Computed values

## Ag2CdSiSe4 [I-42m], +1% uniaxial strain along [001], other dimensions held
B3LYP+SOC results
calculated minimum direct band gap: 1.465 eV
strain energy: 0.501 meV atom⁻¹
uniaxial stress (+ tensile, − compressive): 0.587 GPa

## Na2HfTeO6 [R-3, no. 148]
WC results
calculated E_gap: 3.07 eV

## Mg2YLu2In [P3m1, no. 156]
HSE06 results
E_form: -0.29 eV atom⁻¹

## ordered Ga0.75Al0.25As [Pm, no. 6]
PET-OMat-S (machine-learned potential) results
volume: 23.7 A^3/atom

## Al4SeS3Cl4 [P1, no. 1]
r2SCAN+D3(BJ) results
calculated E_gap: 4.20 eV

## Ba2P [I4/mmm, no. 139]
TM results
remark: doubtful
average DOS within approximately ±0.4 eV of the Fermi level: 0.575 states/eV per atom

## CaCuF4 [P2_1/c, no. 14]
PBEsol results
volume: 13.6 A^3/atom
expt.: CaCuF4 (I4/mcm): volume 12.43 Å³/atom (diffraction)

## Sc3Ag2 [P-3m1, no. 164]
mBEEF results
volume: 22.7 A^3/atom

## HfCd [P4/nmm]
PET-OMAD-S (machine-learned potential) results
isotropic shear modulus μ (Hill approximation): 43.95 GPa
Hill Young's modulus EH: 112.0 GPa
C11: 159.2 GPa
C12: 34.85 GPa
C13: 56.82 GPa
C33: 129.9 GPa

## MgNi2Al [P4/mmm, no. 123], uniaxial strain ∥ [110]: +2.25%
r2SCAN results
remark: without LO-TO splitting
maximum zone-center phonon frequency (no LO-TO splitting): 334 1/cm

## CrMo2Ir6Zn3 [Cmmm, no. 65]
HSE06 results
E_form: -0.22 eV atom⁻¹

## ordered TiI0.5Cl0.5Br2 [Pm, no. 6], using the Zr2IClBr4 cell parameters
r2SCAN+D3(BJ) results
⟨dNN⟩: 2.542 Å
mean distance between the titanium site and the 8 closest atoms: 2.731 Å

## K2CdCl4 [C2/m]
r2SCAN results
E_form: -1.88 eV atom⁻¹

## CsHF2 [R-3m]
PBEsol results
remark: doubtful: two programs disagree under PBEsol; without LO-TO splitting
maximum zone-center phonon frequency (no LO-TO splitting): 1544 1/cm

## Sn3MnO [Pm-3m]
PBEsol results
remark: without LO-TO splitting
maximum zone-center phonon frequency (no LO-TO splitting): 138 1/cm

## ordered MgS0.25Se0.5Te0.25 [P-4m2, no. 115]
EV93 results
electron effective mass m*: 0.25 m_0